Simulation summary

Compound; Space group; Theory; Calculated direct band gap [eV]; experiment
cubic HgF2; -; HSE06@PBE; 2.969; -
wurtzite GaP; P63mc; PBE0@PBE; 2.952; GaP (P63mc): band gap 2.19 eV (nanostructure, film, 10 K, photoluminescence excitation)